Computed values

Task: estimate the DSH result for ZnGa2SnO6 (#146) (+1% [11-20] uniaxial strain).
Answer: computed band-gap energy 4.73 eV

Task: estimate the DFT (r2SCAN) result for Nb2SbO7F (Cmmm) (+3% biaxial strain in the (001) plane, other dimensions held).
Answer: effective mass of electrons 0.30 mₑ

Q: What does r²SCAN+SOC give for IrNi (#221)?
A: The N(E) within ~0.2 eV of EF is 1.092 states/eV per atom.

Task: estimate the DFT (r2SCAN) result for ordered Cd0.8Hg0.2Se0.2Te0.8 (#107).
Answer: ρ 7.535 g/cm³, average nearest-neighbor distance ⟨dNN⟩ 2.938 angstrom, cell parameter a 4.230 angstrom, unit-cell parameter c 30.53 angstrom and ⟨dNN⟩ (Cd site, 6-fold coordination) 3.010 angstrom

Task: estimate the rMS-RPBEl result for Mg2LaTaO6 (R-3) (at 10 GPa).
Answer: median optical transition energy 8.693 eV

Q: What does v2-sregTM give for ordered Fe3Sn0.5Si0.5 (#123)?
A: The N(E) within ~0.2 eV of EF is 0.796 states/eV per atom, the spin polarization near the Fermi level is -25.00 % and the maximum local spin moment is 2.609 Bohr magnetons.

Q: What does DFT (r2SCAN) give for Cu3NbS3Se (R3m)?
A: The average volume per atom is 21.1 Å3/atom.

Task: estimate the PET-OMat-S (machine-learned potential) result for ScSe (#194) (using the ScTe cell parameters).
Answer: Hill shear modulus 23.73 GPa, Young's modulus (Voigt–Reuss–Hill average) 56.23 GPa, elastic modulus C11 54.37 GPa, elastic modulus C12 6.59 GPa, elastic modulus C13 20.59 GPa and elastic modulus C33 71.06 GPa

Q: What does DFT (r2SCAN) give for rutile HfO2 (#136)?
A: The computed lowest direct bandgap is 4.527 eV.
Measurements on HfO2 (monoclinic, P21/c) find a smallest direct gap of 5.61 eV (powder, 300 K, diffuse reflectance).

Task: estimate the MACE-MPA-0 (machine-learned potential) result for TaCoIr (#51).
Answer: enthalpy of formation -0.40 eV/atom

Q: What does DFT (LDA) give for KPrO2 (#166)?
A: The magnetization M is 0.50 μB/atom.

Task: estimate the GLLB-SC result for POF (P21).
Answer: effective mass of electrons 1.62 mₑ

Task: estimate the WC result for H-phase Ti2AlC (+2% [0001] uniaxial strain).
Answer: N(E) within ~0.2 eV of EF 0.364 states/eV per atom

Q: What does DFT (r2SCAN) give for Mo4WAl (#12)?
A: The average volume per atom is 15.5 Å3/atom.

Q: What does PET-OMat-S (machine-learned potential) give for Cr3SnO8 (#3) (remark: without LO-TO splitting)?
A: The highest optical phonon frequency at Γ is 675 1/cm.

Q: What does DFT-PBEsol give for InGa3BAs5 (R3m)?
A: The enthalpy of formation is -0.07 eV/atom.